Simulation summary

Li₂NbO₆Ta (space group R3, rhombohedral), +1.2% (0001) biaxial strain / PBE / energy relative to the unstrained cell 1.759 meV/atom / mean in-plane stress, positive in tension 2.483 GPa
WMoP2As2 (space group Cm) / PBEsol / density of states within about 0.2 eV of the Fermi level 0.185 states/eV per atom
EuMnO₂ (space group R3̄m, rhombohedral) / PBE (remark: not the ground state) / volume 13.6 Å³/atom
B1 zirconium nitride, +2% (001) biaxial strain / PBEsol / volume 12.2 Å³/atom [expt.: unstrained ZrN (Fm-3m): volume = 11.99 Å³/atom (diffraction)]
scheelite hafnium germanate, pressurized to 5 GPa / SevenNet-l3i5 (machine-learned potential) / volume 10.3 Å³/atom [expt.: HfGeO4 (I41/a) at ambient pressure: volume = 10.34 Å³/atom (diffraction)]
NiAs-type titanium monotelluride / PBEsol / density 7.140 g/cm³ / mean distance to the nearest neighbour 2.759 Å / lattice constant a 3.611 Å / lattice constant c 7.227 Å / mean distance from the Te site to its 6 nearest neighbours 2.759 Å [expt.: a = 3.83, c = 6.39 Å (NiAs type (B8))]
MnO₈Sr₃V (space group R3m, rhombohedral), +1% (0001) biaxial strain / LDA+U / electron effective mass 1.72 m_e
Al₂LaO₆Sc (space group Imm2, orthorhombic) / LDA / electron effective mass 1.59 m_e
ordered MoSe₀.₅Te₁.₅ (space group P3m1, trigonal), +0.5% (0001) biaxial strain / HSE06 / calculated smallest direct gap 1.198 eV
Al₆As₃P₂Sb (space group Cm, monoclinic), at the lattice parameters of Ga₆P₂As₃Sb / PBE / calculated smallest direct gap 1.066 eV
Ag₃Fe₃MnO₈ (space group R3̄m, rhombohedral) / PBE+U / calculated gap between filled and empty bands at the mesh's k-points, which can be wider than the band gap (0 if under 0.1 eV) 0.92 eV
CdLu₂S₄ (space group Fd3̄m, cubic), -1.6% (001) biaxial strain / MACE-MPA-0 (machine-learned potential) / volume 24.4 Å³/atom [expt.: unstrained CdLu2S4 (Fd-3m): volume = 23.41 Å³/atom (diffraction)]
bct Sn (space group I4/mmm) / WC / volume 26.2 Å³/atom [expt.: volume = 29.51 Å³/atom (diffraction)]
C₂HfSi (space group P3m1, trigonal), -0.5% (112̄0) biaxial strain / PBE (remark: doubtful) / static dielectric constant 18.6
hexagonal lanthanum bromide / PBE / static dielectric constant 10.7
SSeSn (space group Pc, monoclinic) / HSE06 / calculated band gap 2.40 eV [expt.: SSeSn (alloy, P-3m1): band gap = 1.59 eV (nanostructure, diffuse reflectance)]
ReS₈Ti₃ (space group Pmm2, orthorhombic) / r2SCAN+D3(BJ) / density of states within about 0.4 eV of the Fermi level 0.280 states/eV per atom
BiCa₆N₂Si (space group Fm3̄m, cubic) / MACE-MPA-0 (machine-learned potential) / shear modulus (Hill average) 33.37 GPa / Young's modulus (Hill average) 80.80 GPa / elastic constant C11 83.22 GPa / elastic constant C12 28.20 GPa / elastic constant C44 37.97 GPa / Poisson's ratio (Hill average) 0.211
C₄CrMoW₂ (space group Pmm2, orthorhombic) / MACE-MPA-0 (machine-learned potential) / shear modulus (Hill average) 185.6 GPa / Young's modulus (Hill average) 479.3 GPa
Ba₂O₆TiZr (space group P4/mmm, tetragonal), under uniaxial strain of +2% in the [110] direction, other dimensions fixed / rigid-ion Morse (force field) / energy relative to the unstrained cell 4.974 meV/atom / uniaxial stress, positive in tension 5.629 GPa
AlSe₄Ta (space group P6̄m2, hexagonal), pressurized to 1 GPa / PBE+D3(BJ) / calculated band gap 0.00 eV
CaMgH4 (space group P21/m), -2.25% biaxial strain in the (010) plane / PBEsol / calculated band gap 2.02 eV
orthorhombic dinickel germanide, -2% (100) biaxial strain / PBE / longest distance from Ge to its first shell of neighbours 2.969 Å / strain normal to the (100) plane 3.103 %
Li₂O₆SbTa (space group R3, rhombohedral), pressurized to 9 GPa / PBE (remark: without LO-TO splitting) / highest zone-center phonon 860 cm-1
Ag₅AsS₄ (space group Cmc2₁, orthorhombic) / MACE-MPA-0 (machine-learned potential) (remark: without LO-TO splitting) / highest zone-center phonon 346 cm-1
Cs₂F₆HgMo (space group Fm3̄m, cubic) / r2SCAN / calculated band gap 0.00 eV
vanadium disulfide (VS₂) (space group Pa3̄, cubic) / LDA / magnetic moment 0.43 μB/atom
MgMn₂S₄ (space group Fd3̄m, cubic) / LDA (VWN) / magnetic moment 0.57 μB/atom
Hf₂S₈SiZr (space group Pmm2, orthorhombic), pressurized to 4.5 GPa / PBEsol / volume 19.5 Å³/atom
tetragonal Ba122 (space group I4/mmm, tetragonal) / revPBE (remark: doubtful) / density of states within about 0.2 eV of the Fermi level 0.656 states/eV per atom
AgZr₂ (space group I4/mmm, tetragonal) / SevenNet-0 (machine-learned potential) (remark: without LO-TO splitting) / highest zone-center phonon 192 cm-1
15R-ZnS (space group R3m) / PBEsol / energy relative to the P63mc (form 1) structure -0.28 meV/atom